DFT results

Formula  Space group  System  Functional  Remark  Mean atomic volume [Å3/atom]  measured
Ir2Co8NiRh  C2  -  PET-OMat-S (machine-learned potential)  -  11.9  -
ordered Sc$_{0.5}$Ga$_{0.5}$Y$_{3}$N$_{4}$  P3m1  -  SevenNet-0+D3(BJ) (machine-learned potential)  -  16.0  -
LiRa$_{2}$ReO$_{6}$  Fm$\bar{3}$m  -  DFT-HSE06  -  14.2  -
Zr4FeCu3  P4/mmm  -  DFT-HSE06  -  17.5  -
W$_{4}$ReMo$_{3}$Sn$_{4}$  Amm2  biaxially strained by -0.75% in the (100) plane  DFT-r2SCAN  -  18.4  -
Ag2AsOF5  Imm2  -  DFT-r2SCAN  -  16.9  -
LiTiPtGa  F-43m  -  DFT-HSE06  -  14.1  -
CsPdO$_{6}$Br  P312  -  PET-OMat-S (machine-learned potential)  -  17.1  -
Sc$_{3}$Te$_{2}$S$_{2}$  C2/m  -  DFT-r2SCAN  -  23.9  -
LaP$_{2}$  Fm$\bar{3}$m  -  DFT (LDA)  -  24.6  LaP2 (Cc): volume 22.77 Å³/atom (diffraction)
Nb$_{2}$Ni$_{7}$  C2/m  -  PET-OMat-S (machine-learned potential)  -  12.2  -
ScNiGa  P$\bar{6}$2m  -  BEEF-vdW  -  15.9  -
Sc$_{6}$CoSe$_{2}$  P$\bar{6}$2m  -  DFT-r2SCAN  -  19.5  -
Au$_{2}$AgCu$_{2}$Ga$_{2}$  C2/m  -  DFT-r2SCAN  -  15.2  -
ordered In$_{0.25}$Al$_{0.75}$As$_{0.25}$Sb$_{0.75}$  R3m  -  OFR2  -  28.8  -
Al5RhPt2  P3m1  -  DFT-PBEsol  -  15.1  -
AuCl3  P21/c  at 4 GPa  rev-vdW-DF2  -  21.7  AuCl3 (P21/c) at ambient pressure: volume 26.81 Å³/atom (diffraction)
SrCuMnGe$_{2}$  I$\bar{4}$m2  +3% uniaxial strain parallel to [001]  DFT-r2SCAN  -  19.7  -
Fe$_{5}$Co$_{2}$Ni  I4/mmm  biaxially strained by +1% in the (001) plane  DFT-r2SCAN  -  11.6  -
Au2Ag2Ga  P4/mbm  -  DFT-PBEsol  -  17.9  -
MgScAl$_{6}$  P4/mmm  -  DFT-r2SCAN  -  17.2  -
In$_{2}$Ga$_{2}$B$_{4}$AsP$_{7}$  P1  P1 ordering, 26% unlike pairs  DFT-r2SCAN  -  16.8  -
YScTe  P4/nmm  -  SG4  -  24.1  -
InGa$_{3}$Al$_{2}$N$_{6}$  R3  -  DFT-PBEsol  -  11.7  -
C14 TiCr$_{2}$  P6$_{3}$/mmc  biaxially strained by -3% in the (0001) plane  HISS  -  12.5  unstrained TiCr2 (P63/mmc): volume 14.05 Å³/atom (diffraction)
ScHfP  P4/nmm  -  DFT-PBEsol  -  18.2  -
Sc$_{4}$RhLi$_{2}$Ga  R$\bar{3}$m  -  DFT-r2SCAN  -  18.5  -
Sn$_{3}$Ge$_{3}$Se$_{5}$Te  P4mm  biaxially strained by -1.6% in the (001) plane  DFT-HSE06  -  25.3  -
ordered Mg$_{0.5}$Cd$_{0.5}$S  P3m1  -  DFT-r2SCAN  -  24.0  -
Cu2AlGaSSe3  P1  -  DFT (LDA)  -  20.0  -
SmPt2Zn2  P4/mmm  -  DFT-r2SCAN  -  19.2  -
HfFeBC  P4/nmm  biaxially strained by +3% in the (001) plane  PET-OMat-S (machine-learned potential)  not the ground state  11.1  -